DFT results

Formula, Space group, Theory, Formation enthalpy [eV atom⁻¹], expt.
Ga₄BaTe₅, #12, r2SCAN+rVV10, -0.70, -
nickel subsulphide (Ni₃S₂), #63, r2SCAN meta-GGA, -0.29, "Ni3S2 (R32): formation enthalpy -216 kJ/mol (give or take 0.017, at 298 K, by oxide-melt solution calorimetry)"
CuNa₂As, #194, r2SCAN meta-GGA, -0.36, -
PdRhEr₂, #123, r2SCAN meta-GGA, -0.98, -
D03-ordered triiron aluminide, -, r2SCAN meta-GGA, -0.14, formation enthalpy -78 kJ/mol (assessed experimental data)
Be₄CoMn, #216, r2SCAN meta-GGA, -0.29, -
LaTlOSe, #129, r2SCAN meta-GGA, -2.25, -
ZnRh₂Nb, #225, r2SCAN meta-GGA, -0.54, -
Sn₂Ni₂NbSc, #122, DFT (PBE), -0.54, -
SnCsS₂, #5, r2SCAN+rVV10, -0.91, -
bismuth trioxide (Bi₂O₃), #164, DFT (PBEsol), -1.19, Bi2O3 (P21/c): formation enthalpy -577 kJ/mol (298 K)
Pb2WO5, C2/m, DFT (PBE), -1.74, -
SnCa₂P₂Cl₂, #166, DFT (PBE), -1.30, -
TlGaSe2-type thallium indium sulfide, -, r2SCAN meta-GGA, -0.69, -
Tc₂USi₂, #139, r2SCAN meta-GGA, -0.57, -
disodium peroxide (Na₂O₂), #189, r2SCAN meta-GGA, -1.20, formation enthalpy -1.324 eV/atom (298 K)